Formula  Space group  Case  Functional  Remark  Result  measured
Ge8SiC  Imm2  -  PET-OMat-S (machine-learned potential)  -  bulk modulus K 70 GPa  -
Ba2SrTi3O9  Cmmm  +2.4% uniaxial strain along [100]  SevenNet-l3i5 (machine-learned potential)  -  cell volume per atom 13.0 Å³ per atom  -
ordered Si0.5Ge0.5  Pmna  -1% equibiaxial strain in (001)  TASK  -  computed VBM–CBM gap 0.87 eV  Si0.5Ge0.5 (alloy, amorphous): optical gap 1.43 eV (film, hydrogenated a-Si,Ge:H, about 50 at.% Ge, magnetron sputtered, Tauc plot)
YPbPI2  P-6m2  at p = 2 GPa  PBE+D3(BJ)  -  average electron effective mass 0.89 m0  -
ordered Cd0.25Hg0.5Zn0.25S  Amm2  +1.5% equibiaxial strain in (100)  PET-OMAD-S+D3(BJ) (machine-learned potential)  -  cell volume per atom 23.1 Å³ per atom  -
Ag2InSn  P-6m2  under uniaxial strain of +1.5% in the [0001] direction  DFT (PBE)  -  unit cell dimension a 3.300 Å; lattice constant c 9.438 Å; mass density 8.379 g/cc; average nearest-neighbor distance 3.009 Å; distance from silver to the closest atom in its first coordination shell 2.985 Å; longest Ag–neighbour distance in the first coordination sphere 3.300 Å  -
Al3PAs2  Imm2  at 3 GPa  DFT (PBEsol)  -  lowest ω_opt(Γ) (< 0 if imaginary) 86.77 cm^-1  -
HfMoN2  P-6m2  -  DFT (PBEsol)  -  unit cell dimension a 2.979 Å; lattice constant c 5.510 Å; mass density 11.86 g/cc; average nearest-neighbor distance 2.180 Å; distance from hafnium to the closest atom in its first coordination shell 2.252 Å; longest Hf–neighbour distance in the first coordination sphere 2.252 Å  -
FePd  R-3m  -  EAM (force field)  -  bulk modulus K 172 GPa  -
La8Fe4O17  C2  -  PBE+U  -  cell volume per atom 14.0 Å³ per atom  -
ordered Mg0.6Zn0.4O  R-3m  under uniaxial strain of +3% in the [0001] direction  rigid-ion Morse (force field)  -  strain energy 7.293 meV/atom; σ_uniaxial (tensile > 0) 8.457 GPa  -
NbMo3S8  Imm2  under uniaxial strain of -0.8% in the [100] direction  DFT-LDA  -  strain energy 0.775 meV/atom; σ_uniaxial (tensile > 0) -1.761 GPa  -
zinc-blende GaP  -  -  DFT (PBE)  -  GH 50.76 GPa; Young's modulus (Voigt–Reuss–Hill average) 124.7 GPa; c11 124.7 GPa; c12 52.46 GPa; c44 63.76 GPa  shear modulus 55.3 GPa (isotropic average of measured elastic constants), Young's modulus 140 GPa, C11 140.5 GPa (298 K), C12 65.2 GPa (zinc blende), C44 70.5 GPa (cubic, single crystal)
Bi2Sb4SeTe8  Cm  -  SevenNet-l3i5+D3(BJ) (machine-learned potential)  -  cell volume per atom 31.6 Å³ per atom  -
Tl4MnFe3O8  C2/m  -  PBE+U  -  unit cell dimension a 14.61 Å; b-axis lattice constant 6.164 Å; lattice constant c 5.526 Å; β (conventional cell) 106.5 °  -
TlF  F-43m  -  HSE06@PBE  -  computed VBM–CBM gap 4.26 eV  -
NiCr2S2O10  P-1  -  PBE+U  -  formation energy per atom -1.54 eV/atom  -
CoNiAl2  R3m  -  PET-OMat-S (machine-learned potential)  -  lowest ω_opt(Γ) (< 0 if imaginary) 110.6 cm^-1  -
CoMnP  P-62m  under uniaxial strain of +1.5% in the [1-100] direction  DFT (PBEsol)  -  cell volume per atom 10.9 Å³ per atom  unstrained CoMnP (Pnma): volume 11.64 Å³/atom (diffraction)
L1₀-ordered AuAg  -  under uniaxial strain of +3% in the [100] direction  EAM (force field)  without LO-TO splitting  highest optical phonon frequency at Γ 157 cm^-1  -
PdCd3  Pm-3m  +1.5% uniaxial strain along [001]  revTPSS  -  density of states within about 0.2 eV of the Fermi energy 0.303 states/eV per atom; avg. Fermi velocity vF 11.89 10⁵ m/s  -
Y3InN4  I4/mmm  -  MACE-MPA-0 (machine-learned potential)  -  lowest ω_opt(Γ) (< 0 if imaginary) 108.6 cm^-1  -
tetragonal ZrO2  -  [001] axis strained by +3%, remaining dimensions unchanged  PET-OMat-S (machine-learned potential)  without LO-TO splitting  highest optical phonon frequency at Γ 614 cm^-1  unstrained ZrO2 (tetragonal, P42/nmc): highest zone-centre phonon 648 cm⁻¹ (powder, Raman spectroscopy)
ordered BaHf0.5Zr0.5Te3  P-3m1  -  PET-MAD-S 1.6 (machine-learned potential)  -  cell volume per atom 34.7 Å³ per atom  -